1. cadmium stannate (Pbam): r2SCAN cohesion energy 3.94 eV per atom
2. lead chlorophosphate (P6_3/m): B3LYP theoretical band gap 5.06 eV
3. SmK3As2S8 (C2/c): RPBE a 10.859 Å, lattice parameter b 20.173 Å, length of lattice vector c 9.420 Å, unit cell parameter beta 118.81 deg
4. CdNa2Ge2S6 (Cc): rev-vdW-DF2 a 7.270 Å, lattice parameter b 12.693 Å, length of lattice vector c 11.624 Å, unit cell parameter beta 98.48 deg
5. MoNa3O4Cl (P4/nmm): r2SCAN+D4 E_form -2.23 eV per atom
6. stephanite (Ag5SbS4): vdW-DF3-opt2 a 7.808 Å, lattice parameter b 12.304 Å, length of lattice vector c 8.573 Å [experiment: a = 7.84, b = 12.47, c = 8.54 Å (diffraction, on the paper's own axes)]
7. HgIn2Se4 (I-4): rVV10 volume per atom 29.9 Å3/atom [experiment: volume 28.00 Å³/atom (diffraction)]
8. zinc-blende AlAs (F-43m): r2SCAN0 theoretical Eg (direct) 3.96 eV [experiment: smallest direct gap 3.03 eV (zincblende, 300 K, excitonic gap, high impurity content, photoluminescence)]
9. spinel cadmium indate (Fd-3m): r2SCAN a 9.200 Å [experiment: a = 9.115 Å (spinel)]
10. cubic double perovskite barium magnesium tungstate: RPBE (remark: the highest polar mode's) νTO(Γ) 549 cm^-1
11. HoRh (Pm-3m): r2SCAN0 a 3.377 Å [experiment: a = 3.377 Å (diffraction)]
12. ZnLi2Ge (F-43m): r2SCAN+D3 E_form -0.39 eV per atom